r2SCAN gives double perovskite Sr2CuWO6 an electron density of states mass of 7.0 m_e, an effective density of conduction states at 300 K of 4.7e+20 per cm³, a distance to the next conduction band of its spin of 1.50 eV, a hole mass of 1.8 m_e, a hole density of states mass of 6.1 m_e and an effective density of valence states at 300 K of 3.8e+20 per cm³.
r2SCAN+rVV10 gives RbNbS6 (space group Cc) a formation energy of -0.8 eV/atom.
r2SCAN+rVV10 gives C4H5CdClN2O3 (space group P21/c) a distance to the next valence band of 0.00 eV.
r2SCAN gives La3PrZr4O14 (space group R-3m) an electrons per atom (filled shells, Zr 4d) of 1.7, a band centre from the valence band top (filled shells, Zr 4d) of -2.66 eV, an electrons per atom (filled shells, O 2p) of 4.9 and a band centre from the valence band top (filled shells, O 2p) of -1.65 eV.
r2SCAN gives Y3Ru2Ge (space group P4/mmm) an electrons per atom (filled shells, Ge 4p) of 2.9 and a band centre from the Fermi level (filled shells, Ge 4p) of -2.48 eV.
r2SCAN predicts that Sc3CoIr2 (space group P-3m1) has a resistivity times mean free path along worst axis of 26.6 ×10⁻¹⁶ Ω m².
r2SCAN gives V6NiGa (space group Pm-3) an absorption of a small sphere in water (400 to 700 nm) of 12 μm²/μm³ and an absorption of a small sphere in water (700 to 1350 nm) of 2.7 μm²/μm³.
r2SCAN gives Sr2PbPuO6 (space group P21/c) a nearest neighbours (Pu–O) of 2.05 Å, a nearest neighbours (Pb–O) of 2.46 Å and a nearest neighbours (Sr–O) of 2.48 Å.
r2SCAN predicts that TiPd6Ag (space group P4/mmm) has an elastic constant (C11) of 205 GPa, an elastic constant (C12) of 161 GPa, an elastic constant (C13) of 151 GPa, an elastic constant (C33) of 216 GPa, an elastic constant (C44) of 82.6 GPa and an elastic constant (C66) of 95.1 GPa.
r2SCAN predicts that IrPdP (space group P4/nmm) has a resistivity times mean free path along worst axis of 35.5 ×10⁻¹⁶ Ω m².
r2SCAN+U predicts that Bi3CoO7 (space group Ama2) has an electron mass (along c) of 1.1 m_e, an electron mass (along b) of 2.1 m_e and an electron mass (along a) of 2.2 m_e.
Measurements on AgBiSe2 (P-3m1) find a band gap of 0.6 eV (at an unstated temperature). HSE06 gives AgBiSe2 (space group Fdd2) a theoretical least direct gap of 0.87 eV, a theoretical band gap with spin-orbit coupling of 0.18 eV and a theoretical least direct gap with spin-orbit coupling of 0.36 eV.
r2SCAN predicts that La2Ir3AlSi4 (space group P-4m2) has a colour CIELAB (L*) of 73, a colour CIELAB (a*) of 3, a colour CIELAB (b*) of 6 and a colour CIELAB (C*) of 7.
r2SCAN gives InSn2S3 (space group Immm) a mean Bader charge (In) of 0.99 e, a mean Bader charge (Sn) of 1.07 e and a mean Bader charge (S) of -1.04 e.
r2SCAN gives Zr2TaFe8Al (space group R3m) a mean Bader charge (Zr) of 1.43 e, a mean Bader charge (Ta) of 0.70 e, a mean Bader charge (Fe) of -0.53 e and a mean Bader charge (Al) of 0.65 e.
r2SCAN predicts that Tm5Zr3Ni16As12 (space group P-62m) has a band centre from the Fermi level (filled shells, As 4s) of -12.51 eV, an electrons per atom (filled shells, As 4p) of 3.9 and a band centre from the Fermi level (filled shells, As 4p) of -4.79 eV.